r2SCAN+D3(BJ)+SOC run on Zr4NbN4 (No. 87), (100) slab, slab thickness = 14.1 Å finished: theoretical electronic band gap = 0.0 eV
HISS run on discandium carbide (No. 166) (remark: doubtful) finished: theoretical electronic band gap = 0.3 eV
hybrid DFT (HSE06) run on WCo (No. 194) finished: theoretical electronic band gap = 0.0 eV
HSEsol+SOC run on PbSn5Se6 (C2/m), (010) surface, 6.3 Å film finished: theoretical electronic band gap = 0.0 eV
HSEsol run on Rh2Ge, (100) thin film, ~11 Å thick, outermost Rh replaced by Ir finished: theoretical electronic band gap = 0.0 eV
HSEsol run on Ni2Cu3Al3 (No. 189) finished: theoretical electronic band gap = 0.0 eV
r2SCAN+SOC run on Sc2RuZn4 (No. 129) finished: theoretical electronic band gap = 0.0 eV
DFT (PBEsol) run on IrCo (No. 62), (100) slab, slab thickness = 9.1 Å finished: theoretical electronic band gap = 0.0 eV
hybrid DFT (HSE06) run on dilithium peroxide (No. 62), (001) slab, slab thickness = 15.4 Å finished: theoretical electronic band gap = 4.0 eV [expt.: bulk LiO (P63/mmc): optical gap 3.0 eV (powder, 295 K, UV/Vis diffuse reflectance)]
HISS run on La3InGe (Fmmm), (110) surface, 8.7 Å film finished: theoretical electronic band gap = 0.0 eV
hybrid DFT (HSE06) run on Hf2Zr3N5 (I4/mmm), (001) surface, 11.3 Å film finished: theoretical electronic band gap = 0.0 eV
hybrid DFT (HSE06) run on Ca2CdSb2 (No. 62), (010) slab, slab thickness = 6.9 Å finished: theoretical electronic band gap = 0.6 eV
HSEsol run on GdNbO4 (I41/a), (001) surface, 8.3 Å film finished: theoretical electronic band gap = 5.2 eV [expt.: bulk GdNbO4 (monoclinic fergusonite, C2/c): band gap 4.93 eV (powder, UV-vis diffuse reflectance)]
HSE03 run on Mg2RhSi (No. 194), (11-20) slab, slab thickness = 10.4 Å finished: theoretical electronic band gap = 0.0 eV
OFR2 run on HfTi5Co4Li6 (No. 38) finished: theoretical electronic band gap = 0.0 eV
hybrid DFT (HSE06) run on manganese disilicide (No. 139), (001) slab, slab thickness = 7.3 Å finished: theoretical electronic band gap = 0.0 eV
DFT (PBEsol) run on V2Rh3 (Immm), (001) surface, 20.6 Å film finished: theoretical electronic band gap = 0.0 eV
HSE06+D3(BJ) run on NbPtS3Se (Pm) finished: theoretical electronic band gap = 0.0 eV
hybrid DFT (HSE06) run on NbCoP (P-62m), (10-10) surface, 20.8 Å film finished: theoretical electronic band gap = 0.0 eV
HSE06+D3(BJ) run on ZrTi3Te8 (R-3m), sheet, 3 layers finished: theoretical electronic band gap = 0.0 eV
hybrid DFT (HSE06) run on antiperovskite Sr3GeO (No. 62), (001) slab, slab thickness = 7.1 Å (remark: doubtful: the cell's symmetry or starting geometry may have kept it from a lower structure) finished: theoretical electronic band gap = 0.4 eV
hybrid DFT (HSE06) run on CdI2-type cobalt dibromide, two-dimensional crystal, N = 4 layers finished: theoretical electronic band gap = 3.4 eV [expt.: CoBr2 (P-3m1): band gap 3.0 eV (film, 1 layer, scanning tunnelling spectroscopy)]
TM run on PbGe3O8 (No. 3) (remark: doubtful: the cell isn't fully relaxed) finished: theoretical electronic band gap = 0.9 eV
r2SCAN+rVV10 run on Sc2Rh4Zn2B (I4/mmm) finished: theoretical electronic band gap = 0.0 eV